As1 In4 P1 Sb2 (I-4), applied [001]–[110] shear of +1.5% | SG4 | elastic strain energy 0.640 meV per atom | shear component of the stress tensor 0.458 GPa
Mn1 Pd8 (I4/mmm) | LDA | near-Fermi-level density of states (DOS, window half-width ≈ 0.2 eV) 1.506 states/eV per atom | near-EF spin polarization 16.22 % | max. atomic spin moment ms 3.728 Bohr magnetons
Bi2 S4 Sc1 (R-3m) | r2SCAN+rVV10 | calculated Eg 0.0 eV
Al3 Co1 Ni2 (P3m1) | r2SCAN | total magnetic moment per atom 0.3 μ_B/atom
U3O8 (triuranium octoxide) (Cmmm) | HSE06 | average volume per atom 15 Å³/atom [experimental value: U3O8 (C222): volume = 15.08 Å³/atom (diffraction)]
Al2 Mg2 Se5 (P-3m1), pressure: 1 GPa | rev-vdW-DF2 | direction-averaged hole mass mh (harmonic mean) 0.599 m_0
Al1 In1 Te3 (R3m) | rev-vdW-DF2 | direction-averaged hole mass mh (harmonic mean) 0.416 m_0
Ga2 Hg1 S2 Se2 (P1) | PBEsol (remark: doubtful) | low-frequency dielectric constant 13